* NaScAg2Cl6 (space group R3), at 3 GPa: r²SCAN (remark: doubtful: two programs disagree under PBEsol) hole effective mass (harmonic mean over directions) 3.306 m_e
* Zn4S2SeTe (space group P3m1), +2% uniaxial strain along [0001], other dimensions held: HSE06@PBE calculated minimum vertical band gap 0.946 eV
* rhombohedral tungsten disulfide, +1.5% shear, axes [1$\bar{1}$00] and [11$\bar{2}$0]: GFN1-xTB (tight binding) (remark: doubtful) electron effective mass m* 0.88 m_e
* PbMgSe2 (space group P4/mmm): PET-OMat-S (machine-learned potential) bulk modulus B$_{0}$ 54 GPa
* tetragonal PtCu$_{3}$ (space group P4/nmm, no. 129), (001)-plane biaxial strain: -1.2%: r²SCAN (remark: doubtful) ΔE vs. the undeformed cell 1.469 meV atom⁻¹
* CrCo2 (space group Cmcm), -1% biaxial strain in the (001) plane: r²SCAN average DOS within approximately ±0.2 eV of the Fermi level 1.055 states/eV per atom, ΔE vs. the undeformed cell 3.968 meV atom⁻¹, mean in-plane normal stress in the tension-positive convention -6.427 GPa
* Hf2TiIrO8 (space group C2/m): GGA-PBEsol average DOS within approximately ±0.4 eV of the Fermi level 0.366 states/eV per atom, DOS spin polarization near E$_{F}$ -31.65 %, largest local magnetic moment (spin contribution) 0.575 Bohr magnetons
* trigonal ordered Cd$_{0.75}$Zn$_{0.25}$S$_{0.75}$Te$_{0.25}$ (space group P3m1, no. 156), [11$\bar{2}$0] axis strained uniaxially by -1%: HSE06 calculated bandgap energy 0.57 eV
* TiNi6Si (space group P4/mmm): GGA-PBEsol density 8.220 g/cm3, average nearest-neighbour interatomic distance 2.452 Å, a-axis length 3.522 Å, cell parameter along the c axis 6.970 Å, mean distance d$_{avg}$ of the 12 nearest atoms from the Ti site 2.508 Å
* tetragonal MgAg$_{2}$TiSe$_{4}$ (space group I$\bar{4}$, no. 82): PET-OMat-S (machine-learned potential) (remark: without LO-TO splitting) top zone-centre optical mode 309 cm⁻¹
* trigonal Bi$_{4}$As$_{2}$S$_{3}$ (space group P$\bar{3}$m1, no. 164): rVV10 elastic stiffness constant C$_{13}$ 27.51 GPa, elastic stiffness constant C$_{33}$ 53.84 GPa, elastic stiffness constant C$_{44}$ 29.65 GPa, VRH Poisson's ratio 0.244
* tetragonal LuZrBi (space group P4/nmm, no. 129): r²SCAN formation energy -0.59 eV/atom
* hexagonal GdSH (space group P$\bar{6}$m2, no. 187): PBEsol+SOC net spin moment 2.32 μB/atom
* cubic Ti$_{7}$Te (space group Fm$\bar{3}$m, no. 225), at 12 gigapascals: HSE06 calculated bandgap energy 0.00 eV
* BaHfSb2O8 (space group C2/m), +1.5% biaxial strain in the (001) plane: HSE06 a-axis length 9.011 Å, lattice parameter b 6.014 Å, cell parameter along the c axis 7.928 Å, density 5.314 g/cm3, average nearest-neighbour interatomic distance 1.953 Å, minimum first-shell coordination distance d$_{min}$ of Hf 2.021 Å
* trigonal ordered Cd$_{0.5}$Zn$_{0.5}$Se$_{0.875}$Te$_{0.125}$ (space group P3m1, no. 156), +6.75% shear, axes [11$\bar{2}$0] and [0001]: HSE06 calculated bandgap energy 0.73 eV
* Mg2Cd5Te7 (space group R3m): PET-MAD-S 1.6 (machine-learned potential) minimum optical phonon frequency ω$_{min}$ at the Γ point (imaginary modes negative) 14.57 cm⁻¹
* cubic VRe$_{2}$ (space group Fd$\bar{3}$m, no. 227): r²SCAN (remark: doubtful) isotropic shear modulus μ (Hill approximation) 104.1 GPa, E$_{Hill}$ 275.9 GPa, elastic stiffness constant C$_{11}$ 359.6 GPa, elastic stiffness constant C$_{12}$ 214.3 GPa, elastic stiffness constant C$_{44}$ 132.5 GPa, VRH Poisson's ratio 0.325
* orthorhombic Sc$_{2}$ZrNiCu$_{2}$Ga$_{3}$ (space group Ima2, no. 46): r²SCAN density 6.692 g/cm3, average nearest-neighbour interatomic distance 2.588 Å, a-axis length 6.941 Å, lattice parameter b 11.92 Å, cell parameter along the c axis 6.912 Å
* orthorhombic Fe$_{2}$PdAl$_{2}$B$_{2}$ (space group Cmmm, no. 65): HISS average DOS within approximately ±0.2 eV of the Fermi level 0.165 states/eV per atom, DOS spin polarization near E$_{F}$ -3.28 %, largest local magnetic moment (spin contribution) 2.121 Bohr magnetons
* rhombohedral ordered AlP$_{0.2}$Sb$_{0.8}$ (space group R3m, no. 160), +1.5% biaxial strain in (0001), no Poisson relaxation: GGA-PBEsol (remark: doubtful: the gap is so narrow that the bands may be inverted) electron effective mass m* 0.11 m_e
* AuRhGeS4 (space group Imma), -2.25% biaxial strain in the (100) plane, other dimensions held: HSE06 (remark: doubtful: two programs disagree under PBEsol) ΔE vs. the undeformed cell 15.81 meV atom⁻¹
* tetragonal CuCo$_{3}$Al$_{2}$ (space group P4/mmm, no. 123), at the lattice parameters of TiCo$_{3}$Al$_{2}$: r²SCAN net spin moment 0.40 μB/atom
* Sc2GeAt2 (space group R-3m), -1% biaxial strain in the (0001) plane: HSE06+D3(BJ) calculated minimum vertical band gap 1.240 eV
* monoclinic RhAu$_{5}$ (space group C2/m, no. 12): BLYP (remark: doubtful: it includes the strain energy of another functional's geometry) formation energy 0.15 eV/atom
* cubic WSnO$_{4}$: r²SCAN volume 16.5 Å3/atom [observed: WSnO4 (Pnna): volume 13.65 Å³/atom (diffraction)]
* trigonal Nb$_{2}$VSe$_{4}$Te$_{2}$ (space group P3m1, no. 156): r²SCAN+rVV10 net spin moment 0.11 μB/atom
* cubic Y$_{3}$Tl (space group Pm$\bar{3}$m, no. 221), (111)-plane biaxial strain: +1.5%: SevenNet-0 (machine-learned potential) (remark: without LO-TO splitting) top zone-centre optical mode 127 cm⁻¹
* tetragonal LiZn$_{2}$GaS$_{4}$ (space group I$\bar{4}$2m, no. 121): SCAN+rVV10 hole effective mass (harmonic mean over directions) 0.591 m_e
* monoclinic Pb$_{3}$CdSSe$_{3}$ (space group Cm, no. 8): HSE06 volume 27.1 Å3/atom
* orthorhombic Cu$_{2}$InBi (space group Pmm2, no. 25): LDA formation energy 0.27 eV/atom
* monoclinic Y$_{2}$Zr$_{2}$Se$_{7}$ (space group C2/m, no. 12): r²SCAN electron effective mass m* 0.98 m_e